Ac$_{4}$Al$_{3}$CrO$_{12}$ (P4/mmm) was studied in r2SCAN, where its theoretical band gap equals 3.1 eV.

Ca3CdO4 (P-3m1) was studied in HSE06, where its theoretical band gap equals 2.2 eV.

K2P3 (Fmmm) was studied in HSE06, where its theoretical band gap equals 1.3 eV.

Within r2SCANh, K$_{3}$Mn$_{2}$H$_{2}$Cl$_{5}$ (Immm) is found to have a theoretical band gap of 4.1 eV.

Cu$_{2}$RhSiS$_{4}$ (I$\bar{4}$2m) was studied in HSE06, where its theoretical band gap equals 0.9 eV.

Within HSE06, GeSClF (Pna2$_{1}$) is found to have a theoretical band gap of 4.9 eV.

HfSi$_{23}$O$_{48}$ (C2/m) was studied in r2SCAN0, where its theoretical band gap equals 7.6 eV.

Within HSE06, CeZr6Sn16TcO48 (C2/m) is found to have a theoretical band gap of 2.9 eV.

TaNbO$_{4}$ (P2$_{1}$) was studied in G0W0 with spin-orbit coupling, where its theoretical band gap equals 1.1 eV.

Within r2SCAN, YNi$_{4}$Sb$_{2}$ (I4/mcm) is found to have a theoretical band gap of 0.0 eV.

Sr$_{2}$SnO$_{4}$ (Pbam) was studied in HSE06, where its theoretical band gap equals 4.2 eV. In the lab, Sr2SnO4 (Cmce) shows an optical gap of 4.6 eV (roughly, at an unstated temperature, by optical absorption).

Within HSE06+D3, MgHfO$_{3}$ (R$\bar{3}$) is found to have a theoretical band gap of 6.8 eV.

Within HSE06, In2GaAlO6 (P-6m2) is found to have a theoretical band gap of 3.5 eV.

Within r2SCAN, BaSnO$_{3}$ (P6$_{3}$/mmc) is found to have a theoretical band gap of 2.0 eV. Measurements on BaSnO3 (perovskite, Pm-3m) find a band gap of 3.1 eV.

Nb$_{4}$C$_{3}$Bi$_{2}$ (P$\bar{3}$m1) was studied in r2SCAN+rVV10, where its theoretical band gap equals 0.0 eV.

Au2SiO3 (C2/c) was studied in an optimally tuned hybrid with spin-orbit coupling, where its theoretical band gap equals 3.4 eV.

Within HSE06, Hf$_{3}$Pd$_{3}$Sb$_{4}$ (I$\bar{4}$3d) is found to have a theoretical band gap of 1.0 eV.

Zr$_{2}$TeO$_{7}$ (P2$_{1}$/c) was studied in r2SCAN, where its theoretical band gap equals 2.7 eV.

1T-Sc$_{2}$CCl$_{2}$ was studied in GW (G0W0@r2SCAN), where its theoretical band gap equals 2.0 eV.

BiSc3O6 (Ia-3) was studied in HSE06, where its theoretical band gap equals 3.1 eV.

NiTcSi$_{14}$N$_{32}$ (P$\bar{1}$) was studied in HSE06, where its theoretical band gap equals 2.3 eV.

Within HSE06+D3, Cd5(SH)2S3Br2 (P21/m) is found to have a theoretical band gap of 2.0 eV.

Ba3Zr2S7 (C2) was studied in HSE06, where its theoretical band gap equals 1.5 eV. Experimentally, Ba3Zr2S7 (P42/mnm) has a band gap of 1.28 eV (single crystal, 295 K, photoluminescence peak).

calcite-type ZnCO$_{3}$ was studied in HSE06, where its theoretical band gap equals 5.8 eV.